{"compound": "R-Nb2O5(110)", "system": "11.0-Å-thick slab", "method": "DFT-PBE", "remark": "doubtful: it includes the strain energy of another functional's geometry", "surface energy γ [J/m^2]": 0.5}
{"compound": "InGaAl5PAs6", "space_group": "Cm, #8", "method": "optB88-vdW", "computed energy band gap [eV]": 1.1}
{"compound": "α-CuInSe2", "lab value": "shear modulus = 21.81 GPa (polycrystal, 295 K, from pulse-echo speeds of sound), Young's modulus = 68.8 GPa (chalcopyrite, ultrasound)", "method": "PET-OMAD-S (machine-learned potential)", "arithmetic mean of the Voigt and Reuss shear moduli [GPa]": 19.99, "VRH Young's modulus [GPa]": 53.99, "single-crystal elastic constant C11 [GPa]": 74.35, "single-crystal elastic constant C12 [GPa]": 52.00, "single-crystal elastic constant C13 [GPa]": 53.21, "single-crystal elastic constant C33 [GPa]": 76.39}
{"compound": "Al2In2GaP5", "space_group": "Pm", "method": "DFT-PBE", "theoretical density [g/cm3]": 3.679, "nearest-neighbor distance averaged over all atoms [Å]": 2.423, "a-axis lattice constant [Å]": 6.959, "b-axis lattice constant [Å]": 4.017, "c lattice constant [Å]": 16.58, "lattice angle β of the conventional cell [°]": 98.10}
{"compound": "HfTaN2", "space_group": "P-6m2, #187", "method": "DFT-PBEsol", "a-axis lattice constant [Å]": 3.017, "c lattice constant [Å]": 5.508, "theoretical density [g/cm3]": 14.82, "nearest-neighbor distance averaged over all atoms [Å]": 2.207, "smallest interatomic separation [Å]": 2.193}
{"compound": "Li4Cl3Br", "space_group": "R-3m", "method": "PET-OMat-S (machine-learned potential)", "mean atomic volume [Å³ per atom]": 18}
{"compound": "WMo2TaN4", "space_group": "P-6m2", "system": "Sn substituting for Mo, 1 in 8", "method": "AM05", "remark": "doubtful: it includes the strain energy of another functional's geometry", "substitutional energy [eV]": 3.8}
{"compound": "In2AlNP2(11-20)", "space_group": "P3m1, #156", "system": "7.7-Å-thick slab", "method": "PBEsol+D3(BJ)", "valence band maximum below the vacuum level [eV]": 5.3}
{"compound": "HfZr2N3(10-10)", "space_group": "P-3m1, #164", "system": "11.1-Å-thick slab", "method": "DFT-PBEsol", "nearest-neighbor distance averaged over all atoms [Å]": 2.164, "film thickness measured between the outermost atomic centers [Å]": 9.809, "smallest interatomic separation [Å]": 2.017}
{"compound": "CsPbIClBr", "space_group": "Pmmm, #47", "method": "PBE+D3", "mean atomic volume [Å³ per atom]": 43}
{"compound": "ordered NaCl0.5Br0.5", "space_group": "R-3m, #166", "system": "neutral sodium-site vacancy, 28-site supercell", "method": "DFT-HSE06", "computed largest gap near E_F [eV]": 5.706, "computed electronic gap between occupied and empty levels [eV]": 0.000, "total magnetic moment per cell [Bohr magnetons]": 1, "largest on-site spin moment [Bohr magnetons]": 0.190}
{"compound": "CrN", "space_group": "P-6m2", "method": "DFT-PBEsol", "computed energy band gap [eV]": 0.0}